Within r²SCAN, VMnCoAl [No. 131] is found to have a formation energy of -0.33 eV per atom.
CaPt2O4 [No. 131] was studied in GGA-PBEsol, where its formation energy equals -1.26 eV per atom.
Ti2TaNb3 [P4/mmm] (no spin) was studied in GGA-PBE, where its formation energy equals 0.06 eV per atom.
TlPF6 [R-3m] was studied in r2SCAN0, where its formation energy equals -2.81 eV per atom.
BiF5 (bismuth pentafluoride) [No. 20] was studied in r2SCAN+D4, where its formation energy equals -1.96 eV per atom.
ZrI3 [Cmcm] was studied in r2SCAN+D4, where its formation energy equals -1.09 eV per atom. When ZrI3 (phase not stated) is measured, the formation enthalpy is -397.48 kJ/mol (298 K).
Within r2SCAN+rVV10, B20 cobalt monosilicide is found to have a formation energy of -0.50 eV per atom. In the lab, it shows a formation enthalpy of -0.497 eV/atom (298 K).
Ca2Pb (dicalcium plumbide) [No. 225] was studied in r²SCAN, where its formation energy equals -0.70 eV per atom. As measured, Ca2Pb (Pnma) has a formation enthalpy of -51.5 kcal/mol (298 K).
PbBiAs2 [R3m] was studied in r²SCAN, where its formation energy equals 0.02 eV per atom.
ScZrCoZn [No. 216] was studied in GGA-PBE, where its formation energy equals -0.29 eV per atom.
V2OBr2 [No. 70] was studied in r2SCAN+U, where its formation energy equals -1.35 eV per atom.
FeAsO4 (ferric arsenate) [No. 216] was studied in r2SCAN+U, where its formation energy equals -1.44 eV per atom. Measurements on FeAsO4 (P21/c) find a formation enthalpy of -899 kJ/mol (298.15 K, calorimetry).